rhombohedral NaTaO₃ (R3c) | DFT (PBEsol) | E_form -2.73 eV/atom [lab value: NaTaO3 (orthorhombic perovskite, Pnma): formation enthalpy -1378 kJ/mol (powder, 298 K, oxide melt solution calorimetry with thermochemical cycle)]
cubic SrTiO₃ (Pm-3m), under biaxial strain of +2% in the (111) plane | PBE+D2 | volume per atom 12.4 Å3/atom [lab value: unstrained SrTiO3 (Pm-3m): volume 11.91 Å³/atom (diffraction)]
tetragonal Ga₂S₂Te (I4₁md), +2.4% biaxial strain parallel to (001), zero out-of-plane strain | DFT (PBEsol) (remark: doubtful) | average electron effective mass 0.43 m_0
HfTaTi2Si4 (Pmm2), at 3 GPa | RPBE | DOS near E_F (about ±0.2 eV) 0.580 states/eV per atom
PtNi3GeSi3 (Pm), +1.5% shear strain between [010] and [100] | DFT-LDA | average nearest-neighbor distance ⟨d_NN⟩ 2.299 Å | distance from platinum to the closest atom in its first coordination shell 2.352 Å | largest Pt–ligand distance in the first coordination shell 2.784 Å
Sc8InGaAl2N12 (P-1), -1.5% biaxial strain in the (001) plane | DFT (PBE) | largest Ga–ligand distance in the first coordination shell 2.186 Å | strain perpendicular to the (001) plane 0.638 %
monoclinic ordered IrNi₃Ge₀.₅Si₃.₅ (Pm) | LAK (remark: doubtful: it includes the strain energy of another functional's geometry) | E_form -0.39 eV/atom
rhombohedral PtNi₅Al₂ (R-3m), P = 2 GPa | MACE-MPA-0 (machine-learned potential) | volume per atom 12.0 Å3/atom